Computed values

1. PbSe (R-3m): DFT-r2SCAN volume 29.5 Å³/atom [measured: PbSe (Fm-3m): volume = 28.71 Å³/atom (diffraction)]
2. MgZn3O4 (Cmmm), uniaxial strain ∥ [100]: -2.4%: DFT-r2SCAN volume 9.6 Å³/atom
3. HfTa2WO10 (P4mm): DFT-HSE06 volume 14.4 Å³/atom
4. Ge5Si3 (Cm), ε_biax = -1% in the (010) plane: DFT (LDA) volume 21.1 Å³/atom
5. Sc3Ni2Zn (P4/mmm): DFT-PBEsol volume 16.1 Å³/atom
6. Rb2ZnSnTe4 (I-42m): DFT-PBEsol volume 33.9 Å³/atom
7. FeSi-type RuSi (P213), +2.25% biaxial strain in the (001) plane: SevenNet-0 (machine-learned potential) volume 13.1 Å³/atom
8. Y2PdAg (P4/mmm), ε_biax = -1% in the (110) plane: PET-OMat-S (machine-learned potential) volume 22.7 Å³/atom